Simulation summary

| compound | space group | case | method | V/N [Å3/atom] | measured |
|---|---|---|---|---|---|
| Si2GeO6 | C222 | +1% biaxial strain in the (001) plane | DFT (LDA) | 14.5 | - |
| ordered NbAs$_{0.5}$P$_{0.5}$ | Cm, monoclinic | -0.8% strain applied along the [100] axis | DFT-PBE | 16.8 | - |
| MgCdGa$_2$Al$_2$O$_8$ | Imm2, orthorhombic | -2% strain applied along the [100] axis | DFT-PBEsol | 10.4 | - |
| Co-Ti compound CoTi$_2$ | P$\bar{3}$m1, trigonal | - | DFT-PBE | 14.7 | CoTi2 (Fd-3m): volume 12.70 Å³/atom (diffraction) |
| Sr$_6$SnPbO$_2$ (strontium tin lead oxide) | P4/mmm, tetragonal | ordered P4/mmm structure with 33% unlike-atom pairs | DFT-PBE | 27.9 | - |
| ordered In$_{0.8}$Ga$_{0.2}$As | R3m, rhombohedral | at a pressure of 1 GPa | revPBE | 29.1 | - |
| GeSiO4 | P63 | - | PET-OMAD-S (machine-learned potential) | 16.6 | - |
| BiGaSe2Te | R3m | - | PET-OMAD-S+D3(BJ) (machine-learned potential) | 24.7 | - |